Simulation summary

| formula | space group | functional | B$_{0}$ [GPa] | experimental value |
|---|---|---|---|---|
| AsGa$_{2}$La$_{4}$N$_{5}$ | C2/c | r²SCAN+rVV10 | 106 | - |
| As$_{3}$Sn | R$\bar{3}$m | r²SCAN+rVV10 | 48 | - |
| Ba3Ge4Te | I4/mcm | r²SCAN+rVV10 | 33 | - |
| Fe2AlB2 | P4/mbm | r2SCAN | 250 | Fe2AlB2 (Cmmm): bulk modulus = 162.4 GPa (298 K, mechanical resonance) |
| B$_{3}$CsMg$_{4}$N$_{6}$ | P2$_{1}$/c | r2SCAN | 54 | - |
| As$_{2}$O$_{9}$SrTa$_{2}$ | R$\bar{3}$m | r2SCAN | 42 | - |
| N$_{2}$Ti$_{3}$Zn$_{2}$ | P$\bar{3}$m1 | r2SCAN | 155 | - |
| Cu$_{3}$N$_{4}$S$_{4}$Zr$_{4}$ | R$\bar{3}$m | r2SCAN | 135 | - |